| compound | space group | system | method | result | experiment |
|---|---|---|---|---|---|
| monoclinic CoKF4 | #11 | - | r2SCAN+U | net magnetic moment μ 0.00 Bohr magnetons per atom | - |
| cubic TmPrF6 | #225 | - | PBE | E_form -4.05 eV atom⁻¹ | - |
| monoclinic InYCl4 | #15 | - | G0W0@r2SCAN, before the exciton | calculated G0W0 band gap without excitonic effects 5.61 eV | - |
| orthorhombic NiYb2BaO5 | #71 | - | r2SCAN+U | E_form -2.89 eV atom⁻¹ | - |
| Ba4Mg3(CO3)6(C2O4) | P-1 | - | the Bethe-Salpeter equation (on r2SCAN's bands) | BSE binding energy of the lowest singlet exciton 2.739 eV; splitting between the lowest singlet and the first non-dark singlet 2266 meV; energy of the lowest singlet exciton relative to the lowest triplet 481.0 meV | - |
| monoclinic Fe2SrTeF4 | #5 | - | r2SCAN+U | E_form -2.40 eV atom⁻¹ | - |
| orthorhombic U4O11 | #65 | - | r2SCAN+U | D_calc 8.35 g/cm^3; energy above the lowest-energy combination of other phases 58 meV per atom | - |
| monoclinic Al2AgTe3I | #8 | - | r2SCAN+rVV10 | D_calc 4.86 g/cm^3; energy above the lowest-energy combination of other phases 22 meV per atom; E_coh 3.29 eV atom⁻¹ | - |
| tetragonal YbOBr | #129 | - | r2SCAN | atomic volume 20.4 Å^3/atom | volume 19.84 Å³/atom (diffraction) |
| KMnF5 | Immm | - | r2SCAN+U | maximum local magnetic moment 2.43 μ_B; μ_0M_s 0.00 T; magnetic energy difference ΔE = E_other − EFM (lowest-energy other order) -6 meV per magnetic atom | - |
| rhombohedral CrAl2CoO6 | #146 | - | r2SCAN+U | maximum local magnetic moment 2.42 μ_B; μ_0M_s 0.00 T; magnetic energy difference ΔE = E_other − EFM (lowest-energy other order) -1 meV per magnetic atom | - |
| NaBa2ReO6 | Fm-3m | - | r2SCAN | D_calc 6.74 g/cm^3; energy above the lowest-energy combination of other phases -99 meV per atom; E_coh 5.52 eV atom⁻¹ | - |
| cubic In3Ho | #221 | - | r2SCAN | E_form -0.52 eV atom⁻¹ | - |
| monoclinic Fe2NaO2N | #9 | - | r2SCAN | maximum local magnetic moment 3.39 μ_B; μ_0M_s 0.00 T; magnetic energy difference ΔE = E_other − EFM (lowest-energy other order) -612 meV per magnetic atom | - |
| NaVO3 | Pnma | - | PBE | D_calc 2.65 g/cm^3; energy above the lowest-energy combination of other phases 27 meV per atom; E_coh 5.47 eV atom⁻¹ | density 2.92 g/cm³ (β, metamunirite, calculated from unit cell, X-ray) |
| hexagonal NiScSi | #189 | - | r2SCAN | atomic volume 14.5 Å^3/atom | NiScSi (Pnma): volume 14.81 Å³/atom (diffraction) |
| VBr2 | Fd-3m | - | r2SCAN+U+rVV10 | calculated VBM–CBM gap 2.96 eV | - |
| cubic ReTl2Br6 | #225 | - | r2SCAN | D_calc 6.36 g/cm^3; energy above the lowest-energy combination of other phases -69 meV per atom; E_coh 2.94 eV atom⁻¹ | - |
| rhombohedral NbN | #166 | - | PBE | atomic volume 10.9 Å^3/atom | NbN (Fm-3m): volume 10.50 Å³/atom (diffraction) |
| monoclinic ThLu2S4 | #10 | - | HSE06 | atomic volume 23.8 Å^3/atom | - |
| monoclinic FeCoS4 | #14 | - | r2SCAN+rVV10 | maximum local magnetic moment 1.07 μ_B; μ_0M_s 0.14 T; magnitude of the spin polarization at the Fermi level 100 %; magnetic energy difference ΔE = E_other − EFM (lowest-energy other order) 18 meV per magnetic atom | - |
| monoclinic W2LuLiO8 | #13 | - | HSE06 | calculated minimum direct band gap 5.32 eV; D_calc 7.81 g/cm^3; energy above the lowest-energy combination of other phases 26 meV per atom | - |
| B2As | C2/m | start: r²SCAN | G0W0@r2SCAN | lowest direct r2SCAN+G0W0 bandgap 2.73 eV; difference between the direct and fundamental band gaps (G0W0 from r2SCAN) 0.23 eV | - |
| monoclinic MnRb4Se3 | #9 | - | r2SCAN | D_calc 3.05 g/cm^3; energy above the lowest-energy combination of other phases 145 meV per atom; E_coh 2.86 eV atom⁻¹ | - |